Simulation summary

BaWC$_2$ (P1)
functional: r2SCAN+rVV10
formation energy: 0.05 eV atom⁻¹

Mn2Pt2Al (I4/mmm)
functional: r2SCAN
volume per atom: 14.7 Å^3/atom

Fe$_4$Ni$_2$Pt (P4/mmm)
functional: r2SCAN
formation energy: -0.14 eV atom⁻¹

Cs$_{10}$Rb$_2$TiPb$_5$Sn$_3$S$_4$ (P1), (001) slab
functional: r2SCAN+rVV10
specific surface energy: 0.14 J/m2

Fr$_2$RaSrBi$_2$ (P-4m2)
functional: r2SCAN+rVV10
formation energy: -0.80 eV atom⁻¹

LiRuO$_3$ (R3c)
functional: HSE06
computed band gap: 1.59 eV

AgZn2InSe4 (I-4), light: sun, lifetime: 1, gap: HSE06, bands: semilocal, shift: -0.25
functional: a photovoltaic cell's simulation (drift-diffusion from r2SCAN+rVV10 and HSE06, with an input set by hand)
remark: with an input set by hand
η$_{cell}$ under solar irradiation: 15.4 %
open-circuit photovoltage under sunlight: 0.52 V
I$_{sc}$ per watt of incident sunlight: 408 mA/W
J–V curve fill factor under solar irradiation: 72 %

Fe$_9$Ti$_3$O$_{16}$ (P1)
functional: r2SCAN+U
modulus of rigidity (G): 60 GPa
Young's modulus: 161 GPa

V2Fe4BeSi (R-3m)
functional: r2SCAN
theoretical density: 7.23 g/cc
energy relative to the most stable decomposition products: 21 meV/atom
cohesive energy E$_c$: 4.82 eV atom⁻¹

ZrTiVMnGe$_2$ (Pmc2$_1$), (102) slab
functional: r2SCAN
specific surface energy: 1.67 J/m2

PbW$_2$O$_6$ (C2/c), non-spin-polarized
functional: r2SCAN
theoretical density: 9.58 g/cc
cohesive energy E$_c$: 5.99 eV atom⁻¹
N(E$_F$): 0.204 per eV per atom

LiMnPt (P4/mmm)
functional: r2SCAN
modulus of rigidity (G): 41 GPa
Young's modulus: 106 GPa

CsAgCoF6 (P-1)
functional: r2SCAN+U
theoretical density: 4.70 g/cc
energy relative to the most stable decomposition products: -4 meV/atom

pentavanadium trisilicide (I4/mcm), (111) slab
functional: r2SCAN
workfunction: 4.40 eV

tellurium trioxide (C2/c)
functional: r2SCANh
computed band gap: 2.81 eV
observed: TeO3 (VF3-type rhombohedral (phase I, beta-TeO3), R-3c): band gap 3.25 eV (powder)

titanium(III) oxide (Immm), (011) slab
functional: r2SCAN
specific surface energy: 1.15 J/m2

Zn$_3$Fe$_2$SiS$_8$ (P2$_1$), (10-1) slab
functional: r2SCAN
specific surface energy: 0.41 J/m2

Mn$_2$PtAl (Pnma)
functional: r2SCAN
theoretical density: 9.55 g/cc
energy relative to the most stable decomposition products: -10 meV/atom
cohesive energy E$_c$: 4.57 eV atom⁻¹
N(E$_F$): 0.41 per eV per atom

Mn$_3$IrH (P-4m2)
functional: r2SCAN
bulk modulus B: 134 GPa

Fe$_6$Ta$_4$O$_{19}$ (P-31m), (10-10) slab
functional: r2SCAN
specific surface energy: 0.71 J/m2

Zr$_6$Ta$_2$NbC$_2$N$_7$ (P6$_3$mc)
functional: r2SCAN
energy relative to the most stable decomposition products: 36 meV/atom
N(E$_F$): 0.22 per eV per atom

NaRaP (P63/mmc), (0001) surface
functional: r2SCAN
specific surface energy: 0.52 J/m2

NaCu3Te2 (R3m)
functional: r2SCAN+rVV10
formation energy: -0.28 eV atom⁻¹

Gd$_2$SnO$_5$ (R3m)
functional: r2SCAN+rVV10
volume per atom: 13.4 Å^3/atom